Calculated properties

vdW-DF-cx run on palmierite-type Sr3(PO4)2 finished: average volume per atom = 13 A^3/atom [measured: volume 12.76 Å³/atom (300 K, diffraction)]
r2SCANh run on Na2Ti2Sb2O (I4/mmm) finished: average volume per atom = 20 A^3/atom [measured: volume 20.40 Å³/atom (diffraction)]
optB88-vdW run on Rh2O3 (R-3c) finished: average volume per atom = 11 A^3/atom
r2SCAN+D4 run on La4FeSb2S10 (Pbcm) finished: average volume per atom = 22 A^3/atom [measured: volume 22.43 Å³/atom (293 K, diffraction)]